DFT results

When orthorhombic tungsten ditelluride (Pmn2₁) is calculated with r2SCAN0, the volume is 28 A^3/atom. When monazite-type cerium phosphate is calculated with revPBE, the K_0 is 90 GPa. When it is measured, the bulk modulus is 121 GPa (polycrystal). We ran vdW-DF3-opt2 on full-Heusler Ru₂VSi and found that its formation energy is -0.5 eV/atom. We ran revPBE+D3 on alpha-GeSe (Pnma) (remark: D3 may have made this false) and found that its unit-cell parameter a is 10.958 Å, its b is 3.877 Å and its unit-cell parameter c is 4.444 Å. In the lab, it shows a = 10.82, c = 4.403 Å (orthorhombic black-phosphorus-like, Pnma setting, X-ray diffraction, on the paper's own axes). When tetragonal thulium nickel borocarbide (I4/mmm) is calculated with rev-vdW-DF2 (remark: 4f moments left out), the magnetic moment is 0.0 Bohr magnetons per atom. When cubic Hf3N4 (I-43d) is calculated with LAK, the isotropic shear modulus is 111 GPa, the isotropic Young's modulus is 284 GPa, the polycrystalline Poisson's ratio ν is 0.284, the c11 is 398 GPa, the c12 is 130 GPa and the c13 is 130 GPa. We ran revPBE on Yb2CdS4 (Fd-3m) and found that its unit-cell parameter a is 11.313 Å. In the lab, it shows a = 11.04 Å (spinel). We ran HSE06, corrected for spin-orbit coupling on orthorhombic Ba₂YInTe₅ (Cmc2₁) and found that its calculated lowest direct bandgap is 1.20 eV. Experimentally, Ba2YInTe5 (Cmc21) has a band gap of 1.36 eV (powder, diffuse reflectance).